First-principles data

formula, symmetry, case, theory, calculated band gap [eV], experimental value
Ag2HgGeS2Se2, C2, -, DFT-r2SCAN, 0.4, -
Ba2Au4ZnGaIn2, C222, -, PBEsol+D3(BJ), 0.0, -
Zn3Sc2Os, P4/mmm, -, LDA (VWN), 0.0, -
SnSc4Se7, P-3m1, -, rVV10, 0.7, -
TaNiIr2, I-4m2, -, DFT-HSE06, 0.0, -
WRuAl2, Amm2, -, rev-vdW-DF2, 0.0, -
W5Nb3, P-4m2, lattice parameters set to W5Mo3 values, DFT-HSE06, 0.0, -
RbLi2BiBr3Cl3, P1, under biaxial strain of +1% in the (100) plane, HISS, 4.8, -
Sr2TlInCl6, R3, -, DFT-PBEsol, 3.7, -
Ba2SrPbSe4, P2/m, -, B3PW91, 3.3, -
CaNiZn, Imma, -, DFT-r2SCAN, 0.0, -
InGeTe, R-3m, -, DFT (LDA), 0.0, -
Ag2Al3, I4/mmm, -, DFT-HSE06, 0.0, -
In3BP4, R3m, -, DFT-HSE06, 0.4, -
In4AlP4Sb, Imm2, -, DFT-r2SCAN, 0.7, -
magnesium metasilicate (MgSiO3), Pmma, -, r2SCAN+rVV10, 4.7, "MgSiO3 (enstatite, Pbca): band gap = 8.8 eV (300 K, normal-incidence specular reflectance)"
Al3PAs2, Pmm2, lattice parameters set to Ga3PAs2 values, DFT-HSE06, 1.9, -
Zr6Al2P, P-62m, -, DFT-HSE06, 0.0, -
BeZnTe2, P-4m2, -, DD-r2SCANH, 2.7, -
ScAgGa, P-6m2, -, DFT-HSE06, 0.0, -
Zr2Sb, P4/nmm, -, r2SCAN+D3(BJ)+SOC, 0.0, -
ScGaAlN3, Imm2, -1% biaxial strain in the (001) plane, DFT-HSE06, 2.8, -
rhombohedral LaAlO3, R-3c, -, DFT-HSE06, 5.3, "band gap = 5.6 eV (single crystal, optical measurement)"
ordered Sn0.25Si0.75O2, Cmmm, lattice parameters set to GeSi3O8 values, evGW0@r2SCAN, 7.8, -
Nb2Mo4IrPt, Pmmm, -, DFT-r2SCAN, 0.0, -
AgGa2PSe2, I-4m2, -, LC-ωPBE, 6.1, -
silica (SiO2), C2, "biaxially strained by -2.4% in the (010) plane, cell otherwise fixed", DFT-HSE06, 7.6, unstrained SiO2 (amorphous): band gap = 9.3 eV (photoconductivity)
Ru2Al3, I4/mmm, -1% strain applied along the [100] axis, DFT (LDA), 0.0, -
Cs2CdH4, I4/mmm, -, DFT-HSE06, 2.7, -
Zr4AuSnC2, P-6m2, -, DFT-HSE06, 0.0, -
HfOsP, P-62m, -, DFT-HSE06, 0.0, "band gap = 0 eV (a metal, no gap)"
HfAuAg2, I4/mmm, -, DFT-HSE06, 0.0, -